Within DFT-PBEsol, FeSi2 (space group P4/mmm) is found to have a density of states within about 0.2 eV of the Fermi energy of 0.359 states/eV per atom and an average Fermi velocity of 2.350 10⁵ m/s.
Within EAM (force field), FeCoPt2 (space group Pmmm, #47) is found to have a lowest zone-centre optic mode frequency (negative when imaginary) of 70.32 cm⁻¹.
Within DFT-r2SCAN, LiTaO3 (space group R-3c) (at 16 GPa) is found to have a hole effective mass (harmonic mean over directions) of 0.699 m_0.
Within GFN1-xTB (tight binding), Ga3SbN4 (space group Cm, #8) is found to have a volume of 13.2 A^3/atom.
Within PBE+D3(BJ), W2MoS5Se (space group Cm, #8) (uniaxial strain ε = +2% along [010]) is found to have a largest W–ligand distance in the first coordination shell of 2.537 Å and a mean lateral strain ε_lat of -0.431 %.
Within DFT-PBE, HfZr2TiO8 (space group P-42m, #111) is found to have a lowest zone-centre optic mode frequency (negative when imaginary) of 105.2 cm⁻¹ and a one-third of the trace of the high-frequency dielectric tensor of 5.693.
HfNb3Si4 (space group Pmm2, #25) was studied in DFT-PBE, where its heat of formation equals -0.37 eV per atom.
Within revPBE, NbW2 (space group P-3m1) is found to have a density of states within about 0.2 eV of the Fermi energy of 0.449 states/eV per atom and an average Fermi velocity of 7.706 10⁵ m/s.
Within PET-OMat-S (machine-learned potential), Cu2InAlO4 (space group C2/m, #12) (biaxial ε∥ = -1%, (010) plane) is found to have an energy relative to the unstrained structure of 2.580 meV/atom and an average in-plane stress (σxx + σyy)/2 (tensile > 0) of -3.384 GPa.
Within PET-OMat-S (machine-learned potential), InGa5N6 (space group R3, #146) (biaxial ε∥ = -0.8%, (11-20) plane) is found to have a volume of 12.3 A^3/atom.
Ca2TiSnO6 (space group Pmm2, #25) was studied in DFT-r2SCAN, where its hole effective mass (harmonic mean over directions) equals 1.614 m_0.
Within DFT-PBE, V5Si3 (space group P63/mcm, #193) (remark: doubtful: the average over energy may be far from the value at the Fermi level itself, and can even change the other way) is found to have a density of states within about 0.4 eV of the Fermi energy of 0.951 states/eV per atom.
Ta2NbAsO10 (space group Pm, #6) was studied in DFT-PBE, where its theoretical lowest direct band-gap energy E_dir equals 0.672 eV.
Experimentally, unstrained BaTiO3 (hexagonal, P63/mmc) has a = 5.735, c = 14.05 Å and a density of 5.806 g/cm³. hexagonal BaTiO3 (uniaxial strain ε = +2% along [1-100]) was studied in DFT-PBE, where its lattice constant a equals 5.841 Å, its unit cell dimension c equals 14.00 Å, its D_calc equals 5.689 g/cm^3, its average nearest-neighbor distance ⟨dNN⟩ equals 2.155 Å, its shortest Ti nearest-neighbour distance equals 1.970 Å and its largest Ti–ligand distance in the first coordination shell equals 2.033 Å.
Within DFT-PBE, α-Ga2O3 (uniaxial strain ε = +2.4% along [0001]) is found to have an energy relative to the unstrained structure of 4.788 meV/atom and an applied uniaxial stress (σ > 0 for tension) of 6.476 GPa.
In experiments on unstrained CsCl (Pm-3m), the band gap is 8.3 eV. α-CsCl (space group Pm-3m, #221) (biaxial ε∥ = -1.5%, (001) plane) was studied in GW (G0W0 from LDA), where its theoretical energy band gap equals 7.82 eV.